[LDA] orthorhombic CdZn3S3Se (Amm2): calculated energy gap = 0.84 eV
[PET-MAD-S 1.6 (machine-learned potential)] Hf3Ta2WN6 (P3m1), +1.5% uniaxial strain along [11-20]: strain energy per atom = 3.096 meV/atom, uniaxial stress σ (positive in tension) = 6.050 GPa
[HISS] NpSn3 (Pm-3m), +4.5% biaxial strain in the (001) plane: calculated energy gap = 0.00 eV [experiment: unstrained NpSn3 (Pm-3m): band gap 0 eV (a metal, no gap)]
[r2SCAN] tetragonal Co3Al2 (P4/mmm): magnetic moment per atom = 0.52 Bohr magnetons per atom
[TPSS] monoclinic Ag3Cl5 (C2/m), under uniaxial strain of +3% in the [010] direction: mean density of states in a window of roughly ±0.2 eV centred on EF = 0.294 states/eV per atom
[MACE-MPA-0 (machine-learned potential)] orthorhombic copper vanadium selenide (Imm2): volume = 22.2 Å^3/atom
[PBEsol+DMFT] cubic TaCo2 (Fd-3m), (001) plane strained biaxially by +0.75%: max. long-lived d moment (PM state) = 0.236 μB, largest instantaneous d-shell magnetic moment = 1.483 μB, m*/m_band = 1.376
[HSE06] trigonal ScZrTaO6 (P-31c): electron effective mass = 1.28 m0
[LC-ωPBE] tetragonal AgY3As2Te2 (P-4m2): calculated min. direct gap = 6.314 eV
[HSE06] cubic Ti3GaC (Pm-3m): Hill-averaged Poisson ratio = 0.232, longitudinal wave velocity of the polycrystalline aggregate = 7.799 km s⁻¹, S-wave velocity of the polycrystalline material = 4.606 km s⁻¹, elastic Debye temperature θD = 629.3 K
[CHGNet 0.3.0 (machine-learned potential)] cubic Mo4MnGaSe8 (F-43m), (111) plane strained biaxially by -2%: volume = 20.3 Å^3/atom
[rVV10] tetragonal silicon(IV) sulfide (P42/nmc), in the GeS2 lattice (remark: doubtful: a control may not isolate what it is meant to, or may not be quite as described): VRH shear modulus G = 19.68 GPa, VRH Young's modulus = 47.24 GPa, single-crystal elastic constant C11 = 131.3 GPa, single-crystal elastic constant C12 = -10.95 GPa, single-crystal elastic constant C13 = 8.30 GPa, single-crystal elastic constant C44 = 10.79 GPa
[LDA] V2Ta4C3N3 (P3m1): E_form = -0.87 eV per atom
[PBEsol] YRu4Sn6 (I-42m): calculated energy gap = 0.00 eV
[MS2] trigonal thallous telluride (P-3m1): volume = 33.0 Å^3/atom [experiment: Tl2Te (C2/c): volume 32.68 Å³/atom (293 K, diffraction)]
[r2SCAN] orthorhombic TiTaRe2Mo2 (Imm2): volume = 16.5 Å^3/atom